crystal & symmetry & case & experimental value & method & remark & result \\
\hline
4H-tin disulfide & - & 2D sheet, number of layers: 4 & SnS2 (P-3m1): electron affinity = 4.2 eV & PBE+D3(BJ) & doubtful & CBM depth below vacuum 5.3 eV \\
MoS6TaW & Cm & neutral sulfur vacancy (site 3 of 6), 27 atoms per supercell, pure elements as reference & - & rev-vdW-DF2 & - & energy of formation 3.3 eV \\
SnBiSbTe4 & P21/m & sheet, 2 layers & - & HSE06@PBE & - & ionisation energy 4.9 eV \\
NiSi2 & I4/mcm & (100) surface, 8.2 Å film & NiSi2 (Fm-3m): work function = 5.03 eV & PBE & - & vacuum work function 5.0 eV \\
fcc nickel & - & - & shear modulus = 80 GPa, Young's modulus = 207 GPa (bulk), C11 = 244 GPa (fcc, single crystal), C12 = 150.8 GPa (0 K), C44 = 124.2 GPa (fcc), Poisson's ratio = 0.31 (fcc) & PET-OMat-S (machine-learned potential) & - & Voigt–Reuss–Hill shear modulus 93.11 GPa; E_Hill 242.9 GPa; elastic constant C11 283.6 GPa; elastic constant C12 168.2 GPa; elastic constant C44 128.4 GPa; Poisson's ratio (Voigt–Reuss–Hill average) 0.304 \\
ordered KAl0.5In0.5Te2 & I-42m & - & - & PBEsol+D3(BJ) & - & theoretical band gap 1.2 eV \\
chromium(III) chloride & - & 2D sheet & - & r2SCAN & - & CBM depth below vacuum 4.6 eV \\
ordered In0.4Ga0.6As & C2 & - & - & PBE+D3 & doubtful: it includes the strain energy of another functional's geometry & formation energy -0.3 eV/atom \\